Compound & Symmetry & System & Functional & Remark & Result & experiment \\
\hline
RhNiAgIr3 & Amm2, No. 38 & - & MACE-MPA-0 (machine-learned potential) & without LO-TO splitting & highest-frequency Γ mode without LO–TO splitting 258 cm^-1 & - \\
KO & Cmce, No. 64 & -1.5% axial strain in the [100] direction & mBJ & doubtful & reciprocal of the direction-averaged inverse hole effective mass 7.569 m_e & - \\
C12H4I4O2S4 & P-1 & - & optPBE-vdW & - & E_f -0.02 eV per atom & - \\
B4SbAs3 & P-43m & - & MACE-MPA-0 (machine-learned potential) & - & bulk modulus K 161 GPa & - \\
Fe3Co3Pd2 & P4mm & at 3 GPa & EAM (force field) & - & volume per atom 12.0 Å3/atom & - \\
CdBe4S3Te2 & Imm2, No. 44 & - & DFT-PBEsol & - & CBM effective mass 0.56 m_e & - \\
B4NP2As & P3m1, No. 156 & at 7.5 GPa & PET-MAD-S 1.6 (machine-learned potential) & - & volume per atom 10.4 Å3/atom & - \\
1T-PtS2 & P-3m1 & +3% biaxial strain in the (10-10) plane & GFN1-xTB (tight binding) & - & volume per atom 17.6 Å3/atom & unstrained PtS2 (P-3m1): volume = 18.26 Å³/atom (diffraction) \\
MoIr3Al2 & P4/mmm, No. 123 & - & DFT-HSE06 & - & calculated bandgap 0.00 eV & - \\
NaSeO4 & P-1, No. 2 & - & MACE-MPA-0 (machine-learned potential) & without LO-TO splitting & highest-frequency Γ mode without LO–TO splitting 836 cm^-1 & - \\
Co2Pt3Ni2 & I4mm & -1.2% uniaxial strain along [110] & DFT-r2SCAN & - & net magnetic moment μ 0.93 μ_B/atom & - \\
MgMnRu4Ga2 & Immm, No. 71 & - & PBEsol+DMFT & - & calculated bandgap 0.00 eV & - \\